Task: estimate the HSE03 result for 2H beta-CuCNS.
Answer: computed bandgap energy 3.00 eV
As measured, it has a band gap of 3.6 eV.

Task: estimate the LDA (VWN) result for AuCrZr2 (Fm-3m, no. 225) (at the lattice parameters of Zr2MoAu).
Answer: computed bandgap energy 0.00 eV

Task: estimate the SCAN+rVV10 result for Al3InSb2As2 (Cm, no. 8).
Answer: computed bandgap energy 0.26 eV

Task: estimate the HSE06 result for beta-TaNO (P21/c) (+1.6% biaxial strain in the (010) plane).
Answer: computed bandgap energy 3.07 eV
In experiments on unstrained TaNO (P21/c), the band gap is 2.5 eV (approximate value).

Q: What does HSE06 give for Zr2MgO5 (Cmcm, no. 63)?
A: The computed bandgap energy is 6.10 eV.

Task: estimate the HSE06 result for LuLa3S4 (Cmmm, no. 65).
Answer: computed bandgap energy 0.00 eV

Task: estimate the PBEsol result for Ti2P2TeSe (Imm2) (on the lattice of Zr2P2TeSe) (remark: doubtful: so small a gap may close between the k-points).
Answer: computed bandgap energy 0.04 eV

Q: What does HSE12s give for SnNbTa (I4mm, no. 107)?
A: The computed bandgap energy is 0.00 eV.

Q: What does HSE03+SOC give for Zn2Pb3S3Te2 (R3m, no. 160) (at the lattice parameters of Pb3Cd2S3Te2) (remark: doubtful: the cells may differ in a second way, such as a distortion that only some of them made, so their differences needn't come from the stated change)?
A: The computed bandgap energy is 0.32 eV.

Task: estimate the r2SCAN result for NbIr2Cu (P4/mmm).
Answer: computed bandgap energy 0.00 eV

Task: estimate the HISS result for CuAgB2S2Se2 (C2) (+1.6% biaxial strain in the (010) plane).
Answer: computed bandgap energy 3.03 eV

Task: estimate the GLLB-SC result for Zn3Cd2MgTe6 (P3m1, no. 156).
Answer: computed bandgap energy 1.53 eV